{"compound": "CdMgGe2P4", "space_group": "I-4", "method": "HSEsol", "computed Eg (direct) [eV]": 2.05, "computed Eg (with SOC) [eV]": 2.04, "crystal density [g cm⁻³]": 3.88, "E_compound − E_competing phases [meV/atom]": 6}
{"compound": "Y2SrO2", "space_group": "I4/mmm", "method": "r2SCAN+rVV10", "remark": "the magnetic order is undecided", "magnetic moment [Bohr magnetons per atom]": 0.04}
{"compound": "AlNbTi2 (041) surface", "space_group": "Cmcm", "method": "r2SCAN meta-GGA", "work function φ [eV]": 3.89}
{"compound": "Mn3Si (331) surface", "space_group": "Fm-3m", "method": "r2SCAN meta-GGA", "remark": "perhaps lowered by a distortion", "surface formation energy [J m⁻²]": 1.78}
{"compound": "AlCdSbTe", "space_group": "R3m", "method": "ensemble Monte Carlo (on r2SCAN's valleys corrected by HSE06)", "(v_peak − vd(2E_peak))/v_peak for electrons [%]": 23, "maximum of the electron velocity–field curve [10⁷ cm/s]": 1.30, "applied field needed to bring electrons to 90% of their highest drift velocity [kV/cm]": 6.4, "Monte Carlo electron mobility along the field [cm²/(V s)]": 2200, "threshold field Eth for peak electron velocity [kV/cm]": 8.8, "ensemble-averaged electron energy at a field strength of 100 kV/cm [eV]": 0.543}
{"compound": "AuGdTe2", "space_group": "P-421m", "method": "Boltzmann equation in r2SCAN", "r2SCAN BTE mode-averaged phonon linewidth normalized by frequency at 300 K [%]": 35.92}
{"compound": "CaBeTe2", "space_group": "Fdd2", "method": "r2SCAN meta-GGA", "magnetic moment [Bohr magnetons per atom]": 0.00}
{"compound": "chalcopyrite AgInS2", "space_group": "I-42d", "method": "strained cells' stresses (r2SCAN+rVV10)", "longitudinal elastic constant supplied to AMSET [GPa]": 81}
{"compound": "Pb4Au", "space_group": "Ccce", "method": "r2SCAN meta-GGA", "crystal density [g cm⁻³]": 11.69, "E_compound − E_competing phases [meV/atom]": 9, "cohesive energy Ec [eV/atom]": 2.99, "total DOS at the Fermi energy [per eV per atom]": 0.47}
{"compound": "ThBa2O4", "space_group": "Pbam", "method": "a photodiode's simulation (drift-diffusion, with HSE06's gap and AMSET on r2SCAN's bands)", "photodiode f_3dB [GHz]": 1.36, "efficiency-bandwidth product [GHz]": 0.83, "photodiode saturation current density [A/cm²]": 831.9, "photodiode quantum efficiency (QE) at 266 nm [%]": 61}
{"compound": "Ba5O4", "space_group": "I4/m", "method": "r2SCAN meta-GGA", "magnetic moment [Bohr magnetons per atom]": 0.00}
{"compound": "beta-MoMgO4", "method": "r2SCAN0, of the electrons alone, at long wavelengths", "n_max − n_min": 0.020, "index of refraction": 1.729, "measured": "refractive index = 1.84 (powder, at 589 nm, greatest principal value, grain immersion in white light)"}
{"compound": "CdMg3Se4", "space_group": "P-43m", "method": "AMSET without the carriers' screening of phonons (r2SCAN's bands fitted to HSE06's, with spin-orbit coupling)", "Fröhlich scattering fraction for holes in the impurity-free crystal at 600 K [%]": 90, "AMSET p-type PF_best/PF_worst at 600 K and the optimal doping for the best axis": 1.0, "maximum p-type power factor along the best axis at 600 K from AMSET [μW/(cm K²)]": 7.6, "AMSET electrical conductivity at 600 K for a hole concentration of 10¹⁹ cm⁻³ [S/cm]": 6, "AMSET-calculated mobility at 600 K for a hole concentration of 10¹⁹ cm⁻³ [cm²/(V s)]": 4}
{"compound": "Tm2CaO4", "space_group": "Pnma", "method": "HSE06 hybrid DFT", "remark": "4f levels left out", "computed Eg (direct) [eV]": 5.48, "computed Eg (with SOC) [eV]": 5.46}
{"compound": "MnNi3Nd4O12", "space_group": "P-1", "system": "gap: HSE06, wavelength: 633, thickness: 200", "method": "r2SCAN+U with independent particles and HSE06's gap, at long wavelengths", "n(0) (IPA)": 2.89, "long-wavelength birefringence in the independent-particle approximation": 0.076}
{"compound": "Ir3Ba4O10", "space_group": "P21/c", "method": "r2SCAN meta-GGA", "bulk modulus [GPa]": 111}
{"compound": "cubic TaKO3", "method": "r2SCAN meta-GGA", "ε∞ (r2SCAN)": 4.91, "measured": "electronic permittivity = 4.592"}
{"compound": "AlMgBO4", "space_group": "Pnma", "method": "r2SCAN meta-GGA", "r2SCAN-BTE phonon thermal conductivity at 300 K, maximised over all directions [W/(m K)]": 23.46}
{"compound": "Al3AgY2", "space_group": "Cm", "method": "DFT (PBEsol)", "crystal density [g cm⁻³]": 4.88, "E_compound − E_competing phases [meV/atom]": 20, "total DOS at the Fermi energy [per eV per atom]": 0.73}
{"compound": "HfWSi", "space_group": "Pnma", "method": "isotropic Eliashberg theory in r2SCAN", "r2SCAN superconducting transition temperature from isotropic Eliashberg theory [K]": 0.0}
{"compound": "TbCd3", "space_group": "P63/mmc", "method": "r2SCAN meta-GGA", "bulk modulus [GPa]": 64}
{"compound": "pyrochlore Sn2Bi2O7 (111) surface", "method": "r2SCAN meta-GGA", "remark": "may be polar", "surface formation energy [J m⁻²]": 1.31}
{"compound": "TiGeO4", "space_group": "Cmmm", "method": "r2SCAN+rVV10", "magnetic moment [Bohr magnetons per atom]": 0.00}
{"compound": "ilmenite CdSnO3", "space_group": "R-3", "method": "r2SCAN meta-GGA", "Sn s contribution to the conduction band minimum [%]": 24.9}